Task: estimate the HISS+SOC result for the (100) facet of orthorhombic SnSi$_{3}$ (space group Pmmn, no. 59) (H-terminated 8.1 Å slab).
Answer: theoretical VBM–CBM gap 2.14 eV

Q: What does HSE12s give for Nb3SBr7 (space group P3m1)?
A: The theoretical VBM–CBM gap is 1.60 eV.

Task: estimate the HSE result for the (110) facet of tetragonal NbTi$_{4}$CN$_{4}$ (space group I4/mmm, no. 139) (8.5 Å thick film).
Answer: theoretical VBM–CBM gap 0.00 eV

Q: What does HSE06+D3 give for a sheet of PdP2S6 (space group C2) (2 layers)?
A: The theoretical VBM–CBM gap is 1.46 eV.

Task: estimate the r²SCAN result for the (100) facet of tetragonal VHf$_{4}$N$_{4}$ (space group I4/m, no. 87) (3.4 Å thick film).
Answer: theoretical VBM–CBM gap 0.00 eV

Task: estimate the GW (G0W0@r2SCAN) result for monoclinic Al$_{8}$P$_{5}$BiAs$_{2}$ (space group Pm, no. 6).
Answer: theoretical VBM–CBM gap 0.90 eV

Q: What does HSE give for tetragonal GaBSi$_{4}$P$_{2}$ (space group I$\bar{4}$, no. 82)?
A: The theoretical VBM–CBM gap is 0.86 eV.

Q: What does GGA-PBEsol give for cubic TaKO$_{3}$?
A: The theoretical VBM–CBM gap is 2.08 eV.
Experiment gives it a band gap of 3.6 eV (perovskite).

Q: What does r²SCAN give for rhombohedral Y$_{5}$CN$_{4}$ (space group R$\bar{3}$m, no. 166)?
A: The theoretical VBM–CBM gap is 0.00 eV.

Task: estimate the HSE result for the (010) facet of monoclinic AlGa$_{3}$N$_{2}$As$_{2}$ (space group Cm, no. 8) (8.9 Å thick film).
Answer: theoretical VBM–CBM gap 0.89 eV

Q: What does r2SCAN0 give for orthorhombic IrSbTe (space group Pca2$_{1}$, no. 29)?
A: The theoretical VBM–CBM gap is 2.03 eV.

Task: estimate the mBEEF result for the (110) facet of tetragonal SnLa$_{5}$Te$_{4}$ (space group I4/m, no. 87) (14.4 Å thick film).
Answer: theoretical VBM–CBM gap 0.00 eV

Q: What does SG4 give for the (11$\bar{2}$0) facet of hexagonal SnInTi$_{4}$C$_{2}$ (space group P$\bar{6}$m2, no. 187) (7.8 Å thick film)?
A: The theoretical VBM–CBM gap is 0.00 eV.

Task: estimate the PBEsol+DMFT result for orthorhombic IrPdTe$_{3}$ (space group Cmc2$_{1}$, no. 36).
Answer: theoretical VBM–CBM gap 0.00 eV

Task: estimate the HSE result for tetragonal Bi$_{3}$Mg$_{4}$Rb$_{4}$As (space group I4mm, no. 107).
Answer: theoretical VBM–CBM gap 0.98 eV

Task: estimate the GGA-PBEsol result for the (100) facet of tetragonal Au$_{4}$Ti (space group I4/m, no. 87) (6.5 Å thick film).
Answer: theoretical VBM–CBM gap 0.00 eV

Task: estimate the HSE result for scheelite-type CrSrO$_{4}$.
Answer: theoretical VBM–CBM gap 4.00 eV
Measurements on CrSrO4 (P21/c) find a band gap of 2.44 eV (powder, UV-visible diffuse reflectance).

Q: What does r²SCAN give for cubic RhRuMnGe (space group F$\bar{4}$3m, no. 216)?
A: The theoretical VBM–CBM gap is 0.00 eV.

Task: estimate the HSE result for the (11$\bar{2}$0) facet of rhombohedral InAu$_{2}$SbBi$_{2}$ (space group R3m, no. 160) (7.1 Å thick film).
Answer: theoretical VBM–CBM gap 0.00 eV

Task: estimate the HSE result for the (100) facet of monoclinic Ni$_{2}$Co$_{7}$Ir (space group C2/m, no. 12) (12.5 Å thick film).
Answer: theoretical VBM–CBM gap 0.00 eV

Task: estimate the HISS result for the (10$\bar{1}$0) facet of rhombohedral Bi$_{2}$AsTe (space group R$\bar{3}$m, no. 166) (7.8 Å thick film).
Answer: theoretical VBM–CBM gap 0.00 eV

Q: What does r2SCAN+SOC give for the (100) surface of CsHSe (space group P21/m) (9.5 Å film)?
A: The theoretical VBM–CBM gap is 3.06 eV.

Task: estimate the HSE12s result for monoclinic W$_{2}$P$_{3}$ (space group C2/m, no. 12).
Answer: theoretical VBM–CBM gap 0.00 eV

Q: What does HSE give for the (10$\bar{1}$0) facet of rhombohedral AlZn$_{2}$PdY$_{4}$ (space group R$\bar{3}$m, no. 166) (7.2 Å thick film)?
A: The theoretical VBM–CBM gap is 0.00 eV.